Calculated properties

We ran r2SCAN on Ag2Cu2TiS4 (space group I-42m) (remark: without LO-TO splitting) and found that its highest zone-center phonon is 426 cm-1.
When La3MoO7 (space group P212121) is calculated with r²SCAN+U (remark: without LO-TO splitting), the highest zone-center phonon is 780 cm-1.
When RbTa(PO$_{4}$)$_{2}$ (space group C2/m, #12) is calculated with r2SCAN (remark: has imaginary modes; without LO-TO splitting), the highest zone-center phonon is 1295 cm-1.
We ran r2SCAN on KBa$_{3}$NbO$_{6}$ (space group R$\bar{3}$c, #167) (remark: without LO-TO splitting) and found that its highest zone-center phonon is 651 cm-1.
When GdWO4Cl (space group C2/m) is calculated with r2SCAN (remark: without LO-TO splitting), the highest zone-center phonon is 996 cm-1.
We ran r²SCAN+rVV10 on Ba$_{2}$YSe$_{3}$ (space group C2/m, #12) (remark: without LO-TO splitting) and found that its highest zone-center phonon is 175 cm-1.
When Ga$_{2}$SiTe (space group I$\bar{4}$2d, #122) is calculated with r²SCAN+rVV10 (remark: without LO-TO splitting), the highest zone-center phonon is 412 cm-1.
When ZrV$_{2}$O$_{6}$ (space group Cm, #8) is calculated with r²SCAN+U (remark: without LO-TO splitting), the highest zone-center phonon is 820 cm-1.
When La2HfN2Te2 (space group I4/mmm) is calculated with r2SCAN (remark: without LO-TO splitting), the highest zone-center phonon is 504 cm-1.
We ran r²SCAN+rVV10 on K$_{2}$PdP$_{2}$ (space group Cmcm, #63) (remark: without LO-TO splitting) and found that its highest zone-center phonon is 503 cm-1.
When MgZnS$_{2}$ (space group I$\bar{4}$2d, #122) is calculated with r2SCAN (remark: without LO-TO splitting), the highest zone-center phonon is 356 cm-1.
When Tl$_{2}$PaF$_{7}$ (space group C2/c, #15) is calculated with r2SCAN (remark: without LO-TO splitting), the highest zone-center phonon is 535 cm-1.
We ran r2SCAN on thermessaite (K$_{2}$Al(SO$_{4}$)F$_{3}$) (remark: without LO-TO splitting) and found that its highest zone-center phonon is 1273 cm-1.
When La$_{2}$O$_{3}$ (space group R$\bar{3}$c, #167) is calculated with r2SCAN (remark: without LO-TO splitting), the highest zone-center phonon is 514 cm-1. Experiment gives La2O3 (P-3m1) a highest zone-centre phonon of 408 cm⁻¹ (single crystal, Raman spectroscopy).
We ran r2SCAN on MgZnO$_{2}$ (space group Pna2$_{1}$, #33) (remark: without LO-TO splitting) and found that its highest zone-center phonon is 578 cm-1.
When TlAcI (space group R$\bar{3}$m, #166) is calculated with r²SCAN+rVV10 (remark: without LO-TO splitting), the highest zone-center phonon is 127 cm-1.